CoB2O4 (C2/c), double counting: following, kelvin: 600; PBEsol+DMFT at 600 K, paramagnetic; DMFT band gap in the paramagnetic phase 5.7 eV; maximum single-axis long-lived local moment of the paramagnetic phase from DMFT 2.9 μ_B; highest DMFT-calculated instantaneous local moment along the quantization axis 2.91 μ_B
NaGaH3 (P21/c); r²SCAN; ΔE for H₂ release 0.24 eV per molecule; relative mass loss Δm/m0 for the first H₂ release step 2.37 %
BaAg2CdSb2 (P21/m); r2SCAN+rVV10; volume 26.8 Å3/atom
Fe5CoP2 (P1); r²SCAN; E_f -0.27 eV per atom
triclinic I₂NiSe₆ (P-1, no. 2); r2SCAN+rVV10; E_f -0.04 eV per atom
orthorhombic AgInTe₂ (Pna2₁, no. 33); r2SCAN+rVV10; bulk modulus 44 GPa; vs experiment: AgInTe2 (chalcopyrite, I-42d): bulk modulus 29.6 GPa
orthorhombic GaI₃ (Cmcm, no. 63); r2SCAN+D4; volume 43.3 Å3/atom; vs experiment: GaI3 (P21/c): volume 41.08 Å³/atom (diffraction)
monoclinic P₂Pb₂Se₆ (P2₁/c, no. 14); HSE; computed smallest direct gap 2.42 eV
KCuSe (P63/mmc); GGA-PBE; E_f -0.69 eV per atom
tetragonal MnTe (P4₂22, no. 93); r2SCAN+rVV10; volume 29.9 Å3/atom; vs experiment: MnTe (P63/mmc): volume 25.25 Å³/atom (diffraction)
cubic Mn₃N₄P (P-43m, no. 215); r²SCAN; E_f -0.65 eV per atom
triclinic Lu₂O₉Zr₃ (P1, no. 1); r²SCAN; E_f -3.77 eV per atom
tetragonal NpTe₂ (P4/nmm, no. 129); r2SCAN+rVV10; mass density 9.09 g/cc; E_hull (compound itself excluded from the hull) -40 meV per atom; atomization energy per atom 4.52 eV per atom
monoclinic AsIr₂PS₂ (P2₁, no. 4); HSE; computed smallest direct gap 3.00 eV
orthorhombic CsF₅MgPt (Imma, no. 74); r²SCAN; net magnetization 0.00 μB/atom
tetragonal Cl₃HgLi (I-4m2, no. 119); r2SCAN+rVV10; E_f -1.31 eV per atom
orthorhombic B₂BaO₆Zn₂ (P2₁2₁2₁, no. 19); r²SCAN; volume 12.6 Å3/atom; vs experiment: volume 12.63 Å³/atom (diffraction)
orthorhombic As₃Cs₂ (Fmmm, no. 69); diffusion Monte Carlo on cohesion (with LDA's fixed nodes, against r2SCAN); DMC correction to E_coh -0.02 eV per atom
triclinic B₂CaCrO₅ (P-1, no. 2); r2SCAN+U+rVV10; mass density 3.16 g/cc; E_hull (compound itself excluded from the hull) 85 meV per atom
Ge₂MgO₇Sr₂ melilite; r2SCANh; computed smallest direct gap 5.41 eV; mass density 4.29 g/cc; E_hull (compound itself excluded from the hull) -10 meV per atom
orthorhombic CoCs₂O₃ (Cmcm, no. 63); HSE; E_f -1.28 eV per atom
rhombohedral CdF₆Si (R-3, no. 148); r2SCAN+rVV10; net magnetization 0.00 μB/atom
tetragonal Ag₂NaTaTe₄ (P-42m, no. 111); G0W0 from r2SCAN; computed direct–fundamental quasiparticle gap difference (G₀W₀, electron–hole interaction neglected) 0.20 eV
Zr2ZnN (Cmcm); r2SCAN+rVV10; mass density 7.03 g/cc; atomization energy per atom 5.80 eV per atom; density of states at the Fermi level 0.48 per eV per atom
KClO4·H2O (P1), start: r²SCAN; GW (G0W0 from r2SCAN); computed band gap 9.73 eV
orthorhombic O₃PtSr₂ (Immm, no. 71); HSE; computed smallest direct gap 2.51 eV; mass density 7.62 g/cc; E_hull (compound itself excluded from the hull) -9 meV per atom
BiHgO2Cl (Pnma); r2SCAN+rVV10; E_f -1.02 eV per atom
orthorhombic Cr₂CsF₆ (Imma, no. 74); r2SCAN+U+rVV10; volume 15.7 Å3/atom
HoAu2 (I4/mmm); GGA-PBE (remark: 4f moments left out); net magnetization 0.00 μB/atom
tetragonal InKTe₂ (I4/mcm, no. 140); HSE; computed smallest direct gap 2.07 eV; mass density 4.79 g/cc
triclinic Cu₃Fe₅S₉ (P1, no. 1); r²SCAN; E_f -0.51 eV per atom
rhombohedral BiK₂O₆Ta (R-3m, no. 166); r²SCAN; net magnetization 0.00 μB/atom